First-principles data

Be$_3$GeN$_5$P [#8], temperature: 300 by Boltzmann equation in PET-MAD, on a structure that the potential relaxed and DFT didn't → orientationally averaged κ$_{ph}$ at T = 300 K from the BTE with MLIP force constants 64.06 W/m·K, BTE-calculated κ$_{latt}$ in the direction of easiest heat flow at 300 K (ML interatomic potential) 111.33 W/m·K, lattice thermal conductivity along the least conductive direction at 300 K (BTE, machine-learned potential) 36.89 W/m·K, max/min LTC anisotropy at 300 K (MLIP-BTE) 3.02, average lattice thermal conductivity without isotope scattering at 300 K from the Boltzmann transport equation with a machine-learned interatomic potential 70.63 W/m·K, mean relative phonon linewidth at 300 K (BTE, machine-learning potential) 0.31 %
zirconium beryllium carbide (ZrBe$_4$C$_3$) [#166] by DFT (r2SCAN) → volume per atom 8.4 Å³/atom
galena (PbS) [Fm-3m] by optB86b-vdW → volume per atom 26.4 Å³/atom; vs measured: volume 25.86 Å³/atom (120 K, diffraction)
titanium vanadium oxide (TiV$_2$O$_7$) [#14] by r²SCAN+U → formation energy per atom -2.59 eV per atom
As$_2$PdSe$_2$ [#166], spin-orbit: if heavy by isotropic Eliashberg theory in r²SCAN → r2SCAN-based isotropic Migdal–Eliashberg critical temperature corrected for spin-orbit interaction where applicable 1.1 K
calcium aluminum oxide (CaAl$_2$O$_4$) [#11] by DFT (r2SCAN) → r2SCAN-calculated ε$_{inf}$ 3.08
GaAl2P3 [Amm2], (010) surface by DFT (r2SCAN) → surface energy σ 0.93 J m⁻²
AsCd$_2$InMg$_2$Se$_4$ [#160] by DFT (r2SCAN) → formation energy per atom -0.96 eV per atom
Ba-Pt-Be compound BaPt$_2$Be$_2$ [#139], (103)-oriented surface by DFT (r2SCAN) → surface energy σ 1.03 J m⁻²
F$_6$NNbO(41$\bar{5}$0) surface [#146] by r²SCAN+rVV10 (remark: perhaps lowered by a distortion) → surface energy σ 0.11 J m⁻²
lead cadmium telluride (PbCdTe$_2$) [#113], temperature: 300 by Boltzmann equation in PET-MAD, on a structure that the potential relaxed and DFT didn't → proportion of lattice thermal conductivity due to interband phonon tunnelling at 300 K (Boltzmann transport, machine-learned interatomic potential) 18.47 %, τ$_{4ph}$⁻¹/τ$_{tot}$⁻¹ for heat-carrying phonons at T = 300 K (machine-learned potential, Boltzmann equation) 10.7 %, phonon MFP at 50% of cumulative κ$_L$ at 300 K from the Boltzmann transport equation with an MLIP 16.7 nm, 300 K lattice thermal conductivity (LTC) along a from the Peierls–Boltzmann equation using a machine-learned potential 0.77 W/m·K, κ$_{ph}$,b (300 K, MLIP + BTE) 0.77 W/m·K, c-axis κ$_{lat}$ at 300 K from Boltzmann transport with a machine-learned force field 0.50 W/m·K
dry ice (CO$_2$) by hybrid DFT (HSE06) → computed min. direct gap 8.73 eV